First-principles data

Ge2 Ru2 Th1 (100) [No. 139], slab thickness = 4.2 Å by r2SCAN => WF 4.41 eV
Hg1 Pd1 Pt1 Te3 [No. 12] by r2SCAN => average DOS within approximately ±0.4 eV of the Fermi level 0.253 states/eV per atom, formation energy referenced to the P3̄m1 phases of Pt₂HgTe₃ and Pd₂HgTe₃ 3.297 meV/atom
Ge4 S2 Se1 Te1 (010) [No. 8], slab thickness = 9.9 Å by HSE06@PBE => IP 4.98 eV
La1 O3 Y1 [No. 155], Sr_Y defect, substituted fraction x = 1/6 by r2SCAN => unit cell dimension a 6.058 Å, lattice constant c 15.39 Å, mean dopant–neighbour distance over the 6 closest atoms 2.536 Å, ΔV/V (per-atom volumes) 1.692 %
Co2NiSi6 [Immm], (100) surface, 7.6 Å film by BLYP (remark: doubtful: it includes the strain energy of another functional's geometry) => specific surface energy 1.01 J/m2
rock-salt GdSb (001), slab thickness = 12.2 Å by LDA => largest local magnetic moment (spin contribution) 6.779 μ_B
zinc-blende GaSb (110), slab thickness = 6.5 Å by PBE => WF 4.45 eV [experiment: work function 4.76 eV (single crystal, (110) face, p-type)]
Al1 Ga1 Sb2 (112̄0) [No. 160], slab thickness = 8.7 Å by LDA => calculated direct band gap 0.998 eV
Co1 Ni3 Pd1 Pt3 [No. 115] by LDA => average DOS within approximately ±0.4 eV of the Fermi level 1.307 states/eV per atom, spin polarization near the Fermi level -42.20 %, largest local magnetic moment (spin contribution) 1.955 μ_B
ScAl3O6 [P-3m1], (10-10) surface, 8.2 Å film by PBEsol (remark: doubtful: it includes the strain energy of another functional's geometry) => specific surface energy 1.44 J/m2
Cl4 Hf1 [No. 13] by PET-MAD-S 1.6+D3(BJ) (machine-learned potential) => ΔE_f -2.16 eV atom⁻¹ [experiment: formation enthalpy -237 kcal/mol (298 K)]
HfTiNbN3 [C2] by PBEsol => cell volume per atom 10.4 Å³/atom
Cu5 Ni1 [No. 123] by rSCAN => calculated bandgap energy 0.00 eV
2H-SnS₂ by LDA (VWN) => electron effective mass m* 0.36 m_0
C1 N1 Ti4 (100) [No. 119], slab thickness = 4.2 Å by PBEsol => WF 3.61 eV
hcp Y [P63/mmc], (11-20) surface, 10.8 Å film by PBEsol => WF 3.03 eV [experiment: Y (P63/mmc): work function 3.1 eV (photoelectric measurement)]
C2 Si1 Zr1 [No. 160] by PBEsol (remark: doubtful: the cell is unstable against strain in DFT) => single-crystal elastic constant C11 282.7 GPa, single-crystal elastic constant C12 93.08 GPa, single-crystal elastic constant C13 96.57 GPa, single-crystal elastic constant C33 362.6 GPa, single-crystal elastic constant C44 -18.32 GPa
Cs3 O8 Ta1 [No. 121] by MACE-MPA-0 (machine-learned potential) => cell volume per atom 20.0 Å³/atom
MoNiSi [F-43m], Co substituting for Ni, 25% Co by PBE => average DOS within approximately ±0.4 eV of the Fermi level 1.062 states/eV per atom, spin polarization near the Fermi level 27.17 %, total magnetic moment per cell 5.38 μ_B, largest local magnetic moment (spin contribution) 0.882 μ_B
B1 Ni2 [No. 140], neutral v_B defect, 24-atom simulation cell, B-rich chemical potentials by PBEsol => defect formation enthalpy ΔH_f 1.48 eV
Hf1 N8 Pb2 Si3 [No. 5] by PET-MAD-S 1.6 (machine-learned potential) => cell volume per atom 12.6 Å³/atom
Ge1 Si1 Ti1 [No. 22], As_Si defect, substituted fraction x = 1/12 by r2SCAN => average DOS within approximately ±0.4 eV of the Fermi level 0.328 states/eV per atom
Hf1 O8 Ti1 Zr2 [No. 121], Nb_Hf defect, substituted fraction x = 1/5 by r2SCAN => total magnetic moment per cell 1 μ_B
Al3 Ir1 (010) [No. 12], slab thickness = 7.3 Å by SevenNet-l3i5 (machine-learned potential) => specific surface energy 1.45 J/m2
O2 Rb2 Sn1 [No. 19] by B3LYP => calculated largest spacing between adjacent energy levels near the Fermi level 3.592 eV, calculated energy of the lowest unoccupied state relative to the highest occupied state 3.592 eV
wurtzite AlSb (101̄0), slab thickness = 11.3 Å by PBEsol => IP 4.88 eV [experiment: AlSb (F-43m): ionisation energy 5.2 eV]
TaNb3Se8 [P3m1], neutral Ta interstitial, 36-atom cell, from the pure elements by PBE+D3(BJ) => defect formation enthalpy ΔH_f -0.90 eV
inverse spinel Mg2SnO4 [Imma], Ga substituting for Sn, 1 in 4 by LDA => calculated largest spacing between adjacent energy levels near the Fermi level 2.597 eV, calculated energy of the lowest unoccupied state relative to the highest occupied state 0.000 eV
Hf2 O8 Ti1 Zr1 [No. 25], neutral Cuᵢ defect, vs. pure elements, 24 atoms/cell by AM05 (remark: doubtful: it includes the strain energy of another functional's geometry) => defect formation enthalpy ΔH_f 2.96 eV
Br7 Cl1 Li6 V1 [No. 107] by PET-OMat-S (machine-learned potential) => isotropic shear modulus μ (Hill approximation) 13.57 GPa, Young's modulus (Voigt–Reuss–Hill average) 33.96 GPa, maximum phonon frequency at Γ (simulation cell) 355.5 1/cm, formation energy referenced to the Fm3̄m phases of Li₆VCl₈ and Li₆VBr₈ 3.466 meV/atom, ν (Hill average) 0.252, longitudinal acoustic velocity (polycrystalline average) 3.424 km/s
NaLiAl2S4 [P3m1], (11-20) surface, 9.6 Å film by PBE => electron affinity (EA) 3.49 eV
Br1 Cl3 Cs2 Rb2 [No. 25], neutral Liᵢ defect, +0.8% biaxial strain in the (100) plane ({110} in the parent tetragonal cell), 32-atom supercell, referenced to the pure elements by PBE (remark: doubtful) => defect formation enthalpy ΔH_f 1.94 eV